Simulation summary

We ran r2SCAN on Mn3Y5Sb8 in R-3m, rhombohedral and found that its formation energy per atom is -0.80 eV/atom.
We ran PBEsol on Ni3Pt4Ru in I4/mmm, tetragonal and found that its transverse sound velocity vt of the polycrystalline aggregate is 2.622 km/s and its θD from elastic constants is 369.8 K.
We ran HSE06 on Cu5NiRh4 in P3m1, trigonal (-0.5% biaxial strain in the (0001) plane) and found that its calculated E_gap is 0.00 eV.
When GeSiO4 in Cmmm, orthorhombic (on the lattice of SnSiO4) is calculated with r2SCAN, the Hill shear modulus is 113.6 GPa, the Young's modulus E in the Hill approximation is 260.1 GPa, the Hill-averaged Poisson ratio is 0.144, the longitudinal wave speed cL in a polycrystal is 7.687 km/s and the transverse sound velocity vt of the polycrystalline aggregate is 4.955 km/s.
We ran PBEsol on ScFe2O in I4_1/amd, tetragonal (on the lattice of Fe2InO) and found that its mean density of states in a window of roughly ±0.2 eV centred on EF is 1.057 states/eV per atom and its max. atomic spin moment ms is 1.746 μ_B.
We ran HSE06 on ZnHg5Se3Te3 in P3m1, trigonal (remark: doubtful: it includes the strain energy of another functional's geometry) and found that its formation energy per atom is -0.34 eV/atom.
When TiSn2HfS8 in C2/m, monoclinic (+3.6% biaxial strain in the (001) plane) is calculated with WC, the volume is 23.3 Å³ per atom.
When MgGeO3 in P2_1/m, monoclinic (-3% uniaxial strain along [010]) is calculated with SCAN0, the calculated E_gap is 6.46 eV. Experimentally, unstrained MgGeO3 (Pbca) has an optical gap of 5.68 eV (polycrystal, 295 K, diffuse reflectance).
When InPO4 in P6_222, hexagonal is calculated with WC (remark: doubtful), the reciprocal of the direction-averaged inverse hole effective mass is 3.917 m_e.
We ran WC on CuNpSbO in P4/nmm, tetragonal (+5.4% shear strain between [110] and [001]) and found that its mean density of states in a window of roughly ±0.2 eV centred on EF is 1.532 states/eV per atom, its spin polarisation in the vicinity of the Fermi level is 86.60 % and its max. atomic spin moment ms is 3.181 μ_B.
When InCd2SbO6 in R3, rhombohedral is calculated with r2SCAN, the formation energy per atom is -1.60 eV/atom.
When ScZr8 in P6/mmm is calculated with LDA (remark: doubtful: it includes the strain energy of another functional's geometry), the formation energy per atom is -0.01 eV/atom.
We ran optB88-vdW on PbCuInS3 in Ama2, orthorhombic and found that its calculated min. direct gap is 0.689 eV.
We ran PBEsol+DMFT on CoPt4 in I4/mmm and found that its largest local d moment surviving at long times in the paramagnet is 1.345 μ_B, its largest equal-time local magnetic moment of any d shell is 1.814 μ_B and its ratio of the quasiparticle effective mass to the band mass is 2.063.
When TaSiGe in P3_112, trigonal is calculated with r2SCAN, the cell parameter a is 4.874 Å, the lattice parameter c is 6.650 Å, the mass density is 10.25 g/cm3 and the mean NN distance is 2.612 Å.
We ran HSE06 on Ti2CoTe4 in C2/m, monoclinic and found that its mean density of states in a window of roughly ±0.2 eV centred on EF is 0.536 states/eV per atom.
We ran HSE06 on defect chalcopyrite Ga2MnSe4 (spins up-up-down-down) and found that its max. atomic spin moment ms is 4.437 μ_B and its E − E(FM start) is -1.198 meV per Mn atom. Experimentally, Ga2MnSe4 (I-4) has an ordered moment of 4.8 μB (for Mn, neutron powder diffraction at 4.2 and 3 K).
We ran LDA on CuMnHf4 in P4/mmm, tetragonal and found that its net magnetization is 0.04 Bohr magnetons per atom.
When CSe2 in P4_2/mnm, tetragonal (at 1 GPa) is calculated with r2SCAN+D3(BJ), the calculated E_gap is 2.08 eV.
When AlSnFe in I4mm, tetragonal (on the lattice of FeGaAl) is calculated with MGGAC, the net magnetization is 0.33 Bohr magnetons per atom.
We ran r2SCAN on In8Cu2AuCo in I4/mmm, tetragonal and found that its mass density is 8.525 g/cm3, its mean NN distance is 2.690 Å and its avg. NN distance at the Co site (8 neighbors) is 2.663 Å.
We ran HSE06 on SnPbTe2 in P-1, triclinic and found that its calculated E_gap is 0.56 eV.
We ran MGGAC on C5H11NO2 in P21/c and found that its electron effective mass m* is 1.53 m_e.
When Al2SSe2 in Immm, orthorhombic is calculated with r2SCAN, the volume is 19.9 Å³ per atom.
When In2Zn5S8 in I-4m2, tetragonal (-0.8% uniaxial strain along [110]) is calculated with PET-OMat-S+D3(BJ) (machine-learned potential), the volume is 21.3 Å³ per atom.
When Mg2HgBeTe4 in P3m1 is calculated with SCAN, the formation energy per atom is -0.58 eV/atom.
We ran SevenNet-0 (machine-learned potential) on Ta6V2Pd in Immm (+1% uniaxial strain along [010]) (remark: doubtful: it relaxed to a cell whose proportions differ from the given one's by over 8%) and found that its volume is 17.1 Å³ per atom.
When Sn2Ga4FeSc2 in I4/mmm, tetragonal (+0.75% biaxial strain in the (001) plane) is calculated with PBEsol, the E_strain is 1.028 meV/atom and the average in-plane stress (tensile positive) is 1.266 GPa.
When Co4RuMnSc2C2 in I4/mmm, tetragonal is calculated with PET-OMat-S (machine-learned potential), the bulk modulus B is 192 GPa.
When B2ClBr5 in Pm, monoclinic (at 2 GPa) is calculated with HSE06+BSE, the binding energy of the first direct exciton is 2.111 eV, the optical gap (lowest bright exciton) is 4.086 eV and the refractive index at λ = 589 nm from the Bethe–Salpeter equation is 2.020.
We ran r2SCAN on In2BiS in R-3m and found that its formation energy per atom is -0.20 eV/atom.
When LiBGeO4 in I-4 (+1% biaxial strain in the (110) plane, other dimensions held) is calculated with PBEsol+D3(BJ), the calculated min. direct gap is 4.988 eV.